Task: estimate the r2SCAN meta-GGA result for AuLaTe2 in Pnnm, no. 58.
Answer: formation energy -1.14 eV per atom

Task: estimate the r2SCAN meta-GGA result for TiO2 in P21/c (on the lattice of HfO2) (remark: doubtful: a control may not isolate what it is meant to, or may not be quite as described).
Answer: computed band gap 2.96 eV
When unstrained TiO2 (phase not stated) is measured, the band gap is 3.2 eV (bulk).

Task: estimate the HSE06+D3(BJ) result for Na2ThBrCl5 in Cm.
Answer: bulk modulus 14 GPa

Q: What does PET-OMat-S (machine-learned potential) give for Lu4Ba3O9 in R3, no. 146 (+1.5% axial strain in the [1-100] direction)?
A: The energy relative to the unstrained cell is 1.935 meV/atom and the uniaxial stress, positive in tension is 2.503 GPa.

Q: What does DFT (PBEsol) give for MgSr2BaO in P4/mmm, no. 123?
A: The density of states within about 0.2 eV of the Fermi level is 0.612 states/eV per atom.

Task: estimate the DFT (PBEsol) result for MgTi2Ir3 in P4/mmm.
Answer: elastic constant C33 215.5 GPa, elastic constant C44 102.4 GPa, Drude plasma energy (mean over directions) 4.830 eV, Drude plasma energy (in the basal plane) 3.804 eV, Drude plasma energy (along c) 6.406 eV and resistivity times mean free path, ρλ (mean over directions) 11.68 10⁻¹⁶ Ω m²

Task: estimate the r2SCAN meta-GGA result for WZ indium phosphide (biaxially strained by -4.5% in the (10-10) plane).
Answer: energy relative to the unstrained cell 44.73 meV/atom and mean in-plane stress, positive in tension -6.340 GPa

Task: estimate the HSE06 hybrid DFT result for palladium silicide in P4/nmm, no. 129 (remark: doubtful: it includes the strain energy of another functional's geometry).
Answer: formation energy -0.80 eV per atom
As measured, Pd2Si (P-62m) has a formation enthalpy of -240 kJ/mol (298 K).

Q: What does DFT (PBEsol) give for In2Sc3P5 in C2/m?
A: The density of states within about 0.4 eV of the Fermi level is 0.248 states/eV per atom.

Task: estimate the PET-OMat-S (machine-learned potential) result for cadmium cyanamide in R-3m, no. 166 (+1.5% axial strain in the [1-100] direction).
Answer: volume 13.8 Å³ per atom
When unstrained CdCN2 (R-3m) is measured, the volume is 13.10 Å³/atom (diffraction).

Q: What does HSE06 hybrid DFT give for SrCa in R-3m (remark: doubtful: it includes the strain energy of another functional's geometry)?
A: The formation energy is 0.03 eV per atom.

Task: estimate the LAK result for HgAsAlSeTe3 in P1, no. 1 (remark: doubtful: it includes the strain energy of another functional's geometry).
Answer: formation energy -0.16 eV per atom

Q: What does HSE06 hybrid DFT give for AuPdBa2P2 in P-6m2, no. 187?
A: The volume is 25.0 Å³ per atom.

Q: What does HSE06 hybrid DFT give for wurtzite boron phosphide (biaxially strained by -2% in the (0001) plane)?
A: The computed band gap is 1.50 eV.
In the lab, unstrained BP (F-43m) shows a band gap of 2.0 eV (300 K).

Q: What does MACE-MPA-0+D3(BJ) (machine-learned potential) give for ordered AuAlS1.5Se0.5 in C2, no. 5 (remark: without LO-TO splitting)?
A: The highest zone-center phonon frequency is 416 cm⁻¹.

Q: What does EAM (force field) give for AlCuMg in Imma, no. 74 (under an applied pressure of 10 GPa) (remark: without LO-TO splitting)?
A: The highest zone-center phonon frequency is 418 cm⁻¹.

Task: estimate the DFT (PBEsol) result for Au4ScZr3 in I4mm, no. 107.
Answer: bulk modulus 132 GPa

Task: estimate the rVV10 result for MoSbBi in I4/mmm.
Answer: formation energy 0.12 eV per atom

Q: What does HSE06 hybrid DFT give for barium calcium tungstate in I4/m, no. 87?
A: The computed smallest direct gap is 4.334 eV.
Experimentally, Ba2CaWO6 (I4/m) has an optical gap of 3.6 eV (at room temperature, from the onset of optical absorption).

Task: estimate the r2SCAN meta-GGA result for V3Zr3N4 in R32, no. 155 (remark: doubtful).
Answer: resistivity at 300 K 144.1 μΩ cm

Q: What does HISS+SOC give for SrBa2NP in P4/mmm, no. 123?
A: The computed smallest direct gap is 0.751 eV and the hole mass (harmonic mean over directions) is 0.444 m_e.

Task: estimate the r2SCAN meta-GGA result for CuW5 in P4/mmm, no. 123.
Answer: resistivity times mean free path, ρλ (along c) 10.95 10⁻¹⁶ Ω m²

Q: What does DFT (PBEsol) give for InAuPd in Imma, no. 74?
A: The formation energy is -0.29 eV per atom.

Q: What does HSE03 give for ZnNiAuLa in R3m, no. 160?
A: The density of states within about 0.2 eV of the Fermi level is 0.516 states/eV per atom and the mean Fermi velocity is 5.404 10⁵ m/s.

Q: What does GFN1-xTB (tight binding) give for HfV3C4 in Pm-3m (remark: without LO-TO splitting)?
A: The highest zone-center phonon frequency is 888 cm⁻¹.

Q: What does r2SCAN meta-GGA give for HgCd2S3 in P6_3mc, no. 186?
A: The volume is 25.6 Å³ per atom.

Task: estimate the HSE06 hybrid DFT result for PtZnSrO4 in P2/m, no. 10 (remark: doubtful).
Answer: hole mass (harmonic mean over directions) 1.085 m_e

Q: What does PET-OMat-S (machine-learned potential) give for InAl3NP3 in Cm, no. 8?
A: The volume is 19.2 Å³ per atom.

Q: What does r2SCAN meta-GGA give for Ru2GeAl in P4/mmm, no. 123 (lattice fixed to that of Ru2GeSn)?
A: The mean distance to the nearest neighbour is 2.679 Å and the mean distance from the Al site to its 14 nearest neighbours is 2.895 Å.

Task: estimate the revTPSS result for BiPd4In4Sb3 in P-43m, no. 215.
Answer: density of states within about 0.4 eV of the Fermi level 0.417 states/eV per atom

Task: estimate the r²SCANh result for ordered In0.25Ga0.75P0.5Sb0.5 in P-4m2, no. 115.
Answer: computed smallest direct gap 0.822 eV

Task: estimate the HSE06 hybrid DFT result for Lu3CoNi2 in P4/mmm (remark: doubtful).
Answer: volume 18.7 Å³ per atom